We ran PBEsol+D3(BJ) on N (P63/mmc) (remark: without LO-TO splitting) and found that its highest zone-center phonon is 2370 cm⁻¹. As measured, N2 (Pa-3) has a highest zone-centre phonon of 2328 cm⁻¹ (Raman).

When Au₂CdI₄ (I4̄2m, no. 121) is calculated with BEEF-vdW (remark: without LO-TO splitting), the highest zone-center phonon is 127 cm⁻¹.

When Au₂Ag₂In (C2/m, no. 12) is calculated with GGA-PBEsol (remark: without LO-TO splitting), the highest zone-center phonon is 145 cm⁻¹.

When Co4Pt (Immm) is calculated with PET-OMat-S (machine-learned potential) (remark: without LO-TO splitting), the highest zone-center phonon is 236 cm⁻¹.

We ran rVV10 on ordered TiS₁.₂₅Te₀.₇₅ (P3m1, no. 156) (remark: without LO-TO splitting) and found that its highest zone-center phonon is 344 cm⁻¹.

We ran PET-MAD-S 1.6 (machine-learned potential) on CsNa₂As (R3̄m, no. 166) (remark: without LO-TO splitting) and found that its highest zone-center phonon is 205 cm⁻¹.

When Hf4RhIn (P4/mmm) (+2.4% biaxial strain in the (001) plane) is calculated with r²SCAN (remark: without LO-TO splitting), the highest zone-center phonon is 174 cm⁻¹.

We ran MACE-MPA-0 (machine-learned potential) on Pb₄CGe₃ (P4̄m2, no. 115) (+3% biaxial strain in the (001) plane, other dimensions held) (remark: without LO-TO splitting) and found that its highest zone-center phonon is 318 cm⁻¹.

When ordered Sr₁.₅Ca₀.₅Ga (P4/mmm, no. 123) is calculated with HSE (remark: without LO-TO splitting), the highest zone-center phonon is 129 cm⁻¹.

When Ti₂IrN (R3̄m, no. 166) is calculated with GGA-PBEsol (remark: without LO-TO splitting), the highest zone-center phonon is 621 cm⁻¹.

We ran GGA-PBEsol on BiSF (P6₃mc, no. 186) (remark: without LO-TO splitting) and found that its highest zone-center phonon is 275 cm⁻¹.

When Nb₄Mo₃Pt (Pmmm, no. 47) (+4.5% biaxial strain in the (001) plane) is calculated with HSEsol (remark: without LO-TO splitting), the highest zone-center phonon is 262 cm⁻¹.

When Ge2TeSe4S2 (C2) (-3% uniaxial strain along [010]) is calculated with DFT-LDA (remark: without LO-TO splitting), the highest zone-center phonon is 321 cm⁻¹.

We ran r²SCAN on zinc-blende BeS (-1.5% biaxial strain in the (111) plane) (remark: without LO-TO splitting) and found that its highest zone-center phonon is 582 cm⁻¹.

When WCo (Pmma, no. 51) (+0.75% biaxial strain in the (001) plane) is calculated with PET-MAD-S 1.6 (machine-learned potential) (remark: without LO-TO splitting), the highest zone-center phonon is 273 cm⁻¹.

We ran GGA-PBEsol on MgTlP (P4/nmm, no. 129) (remark: without LO-TO splitting) and found that its highest zone-center phonon is 296 cm⁻¹.

When ZnNbF₆ (P312, no. 149) (+2.4% biaxial strain in the (0001) plane, other dimensions held) is calculated with r²SCAN (remark: without LO-TO splitting), the highest zone-center phonon is 607 cm⁻¹.

We ran PET-OMAD-S (machine-learned potential) on TiAg5 (P-62m) (remark: without LO-TO splitting) and found that its highest zone-center phonon is 206 cm⁻¹.

We ran r²SCAN on Ba₄P₂O (Cmce, no. 64) (remark: without LO-TO splitting) and found that its highest zone-center phonon is 385 cm⁻¹.

We ran PET-OMat-S (machine-learned potential) on VTl₂F₄ (I4/mmm, no. 139) (+1.6% biaxial strain in the (001) plane) (remark: without LO-TO splitting) and found that its highest zone-center phonon is 388 cm⁻¹.

We ran GGA-PBEsol on NaLiZrSe₃ (C2/m, no. 12) (remark: without LO-TO splitting) and found that its highest zone-center phonon is 279 cm⁻¹.

We ran PET-MAD-S 1.6+D3(BJ) (machine-learned potential) on NaAg₄Cl₅ (I4/mmm, no. 139) (remark: without LO-TO splitting) and found that its highest zone-center phonon is 208 cm⁻¹.

When W₂GaC (R3m, no. 160) (+2.4% biaxial strain in the (0001) plane, other dimensions held) is calculated with GGA-PBEsol (remark: without LO-TO splitting), the highest zone-center phonon is 627 cm⁻¹.

When wurtzite MgTe (+1.5% biaxial strain in the (0001) plane, other dimensions held) is calculated with GGA-PBEsol (remark: without LO-TO splitting), the highest zone-center phonon is 250 cm⁻¹.

We ran HSE on ordered Rb₀.₅Li₀.₅GaS₂ (I4̄, no. 82) (+2% biaxial strain in the (100) plane) (remark: without LO-TO splitting) and found that its highest zone-center phonon is 367 cm⁻¹.

We ran r²SCAN on CoPtCu₁₀ (C2/m, no. 12) (at 3 GPa) (remark: without LO-TO splitting) and found that its highest zone-center phonon is 269 cm⁻¹.

When K₂SrCdBiSb (I2₁2₁2₁, no. 24) is calculated with r²SCAN (remark: without LO-TO splitting), the highest zone-center phonon is 160 cm⁻¹.

When Ti₂W₃ (R3̄m, no. 166) is calculated with r²SCAN (remark: without LO-TO splitting), the highest zone-center phonon is 276 cm⁻¹.

We ran GGA-PBEsol on SrTiF₆ (R3̄m, no. 166) (remark: without LO-TO splitting) and found that its highest zone-center phonon is 619 cm⁻¹.

We ran HSE12 on LiCu2SbS4 (I-42m) (remark: without LO-TO splitting) and found that its highest zone-center phonon is 374 cm⁻¹.

We ran r²SCAN on fergusonite LuNbO4 (C2/c) (+1% biaxial strain in the (001) plane) (remark: without LO-TO splitting) and found that its highest zone-center phonon is 806 cm⁻¹.

We ran r²SCAN on Ge₄Si₃C (Pm, no. 6) (-3.6% biaxial strain in the (100) plane, other dimensions held) (remark: without LO-TO splitting) and found that its highest zone-center phonon is 624 cm⁻¹.